Simulation summary

formula; space group; case; theory; remark; result; observed
AgCs2PBr6; P4/mmm; -; r²SCAN; -; "density 4.596 g/cm³; mean distance to the nearest neighbour 2.851 Å; lattice constant a 5.321 Å; lattice constant c 11.28 Å; mean distance from the Ag site to its 4 nearest neighbours 2.661 Å"; -
tungsten gallium nitride W3GaN; Pm-3m; -2.4% [001] uniaxial strain; PBEsol; -; "density 15.71 g/cm³; mean distance to the nearest neighbour 2.190 Å; shortest distance from N to its first shell of neighbours 1.993 Å; longest distance from N to its first shell of neighbours 2.052 Å; mean transverse strain 0.511 %"; -
Sr2HfPbO6; Pmm2; -; PBEsol; -; "density 7.529 g/cm³; mean distance to the nearest neighbour 2.166 Å; lattice constant a 4.139 Å; lattice constant b 8.308 Å; lattice constant c 4.214 Å; mean distance from the Pb site to its 6 nearest neighbours 2.115 Å"; -
tin triphosphide (SnP3); R-3m; -; r²SCAN; -; "density 4.137 g/cm³; mean distance to the nearest neighbour 2.331 Å; lattice constant a 7.396 Å; lattice constant c 10.76 Å; mean distance from the Sn site to its 6 nearest neighbours 2.823 Å"; density 4.1 g/cm³ (273 K), a = 7.366 Å (XRD)
Mg4VN4; P-43m; +2.4% biaxial strain in the (001) plane; PBEsol; -; "density 3.010 g/cm³; mean distance to the nearest neighbour 2.067 Å; shortest distance from N to its first shell of neighbours 2.017 Å; longest distance from N to its first shell of neighbours 2.167 Å; strain normal to the (001) plane -1.419 %"; -
GeBiGaSe4; I-4m2; -; PBEsol; -; "density 6.368 g/cm³; mean distance to the nearest neighbour 2.596 Å; lattice constant a 5.648 Å; lattice constant c 10.91 Å; mean distance from the Ga site to its 6 nearest neighbours 2.718 Å"; -
AlInPSb; P3m1; -; PBE; -; "density 4.364 g/cm³; mean distance to the nearest neighbour 2.548 Å; lattice constant a 4.283 Å; lattice constant c 21.16 Å; mean distance from the Al site to its 4 nearest neighbours 2.537 Å"; -
zirconium tin sulfide ZrSnS4; C2/m; -; PBE+D3(BJ); -; "density 4.207 g/cm³; mean distance to the nearest neighbour 2.554 Å; lattice constant a 23.66 Å; lattice constant b 3.638 Å; lattice constant c 6.393 Å; β of the conventional cell 104.0 °"; -
MoPtS2Te2; P3m1; -; PBE+D3(BJ); -; "density 8.275 g/cm³; mean distance to the nearest neighbour 2.524 Å; lattice constant a 3.392 Å; lattice constant c 12.29 Å; mean distance from the Pt site to its 6 nearest neighbours 2.584 Å"; -
2H-gold; -; -; PBEsol; -; "density 19.23 g/cm³; lattice constant a 2.867 Å; lattice constant c 4.779 Å"; "a = 2.9, c = 4.88 Å (diffraction); Au (Fm-3m): density 19.3 g/cm³ (pure)"
Cu2OS; P2_1/m; -; PBEsol; -; "density 6.440 g/cm³; mean distance to the nearest neighbour 2.186 Å; lattice constant a 5.414 Å; lattice constant b 3.129 Å; lattice constant c 5.625 Å; β of the conventional cell 108.6 °"; -
InBAs2; P3m1; -; PBE; -; "density 5.421 g/cm³; mean distance to the nearest neighbour 2.294 Å; lattice constant a 3.836 Å; lattice constant c 13.24 Å; mean distance from the In site to its 4 nearest neighbours 2.572 Å"; -
Al2TeSe; R3m; -; PBE+D3(BJ); -; "density 3.950 g/cm³; mean distance to the nearest neighbour 2.549 Å; lattice constant a 3.901 Å; mean distance from the Al site to its 4 nearest neighbours 2.565 Å"; -
luzonite-type Ga3AlAs4; -; -; PBE; -; "density 4.693 g/cm³; mean distance to the nearest neighbour 2.484 Å; lattice constant a 5.745 Å; mean distance from the As site to its 4 nearest neighbours 2.488 Å"; -
Sn2GePb; R3m; -; PBE; -; "density 6.104 g/cm³; mean distance to the nearest neighbour 2.766 Å; lattice constant a 4.633 Å; lattice constant c 22.71 Å; mean distance from the Pb site to its 4 nearest neighbours 2.857 Å"; -
cadmium mercury zinc telluride CdHgZnTe3; Cm; -; r²SCAN; -; "density 6.394 g/cm³; mean distance to the nearest neighbour 2.713 Å; lattice constant a 15.03 Å; lattice constant b 4.523 Å; lattice constant c 6.432 Å; β of the conventional cell 115.3 °"; -
OsCs2Cl3Br3; Fmm2; -; PBEsol; -; "density 4.783 g/cm³; mean distance to the nearest neighbour 2.673 Å; lattice constant a 10.21 Å; lattice constant b 10.51 Å; lattice constant c 10.38 Å; mean distance from the Cs site to its 12 nearest neighbours 3.672 Å"; -
dicalcium germanate (Ca2GeO4); P6_3mc; -; PBEsol; -; "density 3.497 g/cm³; mean distance to the nearest neighbour 1.852 Å; lattice constant a 5.656 Å; lattice constant c 7.430 Å; shortest distance from Ca to another atom 1.964 Å"; Ca2GeO4 (α): density 3.62 g/cm³
ScNiO3; P4mm; -; PBEsol; -; "density 4.813 g/cm³; mean distance to the nearest neighbour 1.901 Å; lattice constant a 3.548 Å; lattice constant c 4.157 Å; mean distance from the Ni site to its 5 nearest neighbours 1.836 Å"; -
Ga2NSb; P3m1; at 5 GPa; PBEsol; -; "density 6.665 g/cm³; mean distance to the nearest neighbour 2.120 Å; mean distance from the Sb site to its 4 nearest neighbours 2.994 Å"; -
Cr-Fe-Rh compound CrFeRh2; I4/mmm; -; PBEsol; doubtful; "density 10.24 g/cm³; mean distance to the nearest neighbour 2.568 Å; lattice constant a 7.522 Å; lattice constant c 7.191 Å"; -
titanium tin sulfide TiSnS4; P2/m; -; PBE+D3(BJ); -; "density 3.982 g/cm³; mean distance to the nearest neighbour 2.467 Å; lattice constant a 5.586 Å; lattice constant b 3.524 Å; lattice constant c 6.247 Å; β of the conventional cell 91.15 °"; -
La3Au4; R-3; -; r²SCAN; -; "density 11.10 g/cm³; mean distance to the nearest neighbour 3.031 Å; lattice constant a 14.11 Å; lattice constant c 6.271 Å; mean distance from the La site to its 10 nearest neighbours 3.281 Å"; a = 14.038, c = 6.225 Å (single crystal, 295 K, single-crystal X-ray diffraction)
InSc4BAs6; P3m1; -; r²SCAN; -; "density 4.249 g/cm³; mean distance to the nearest neighbour 2.515 Å; lattice constant a 4.471 Å; lattice constant c 17.04 Å; mean distance from the As site to its first shell of neighbours 2.642 Å"; -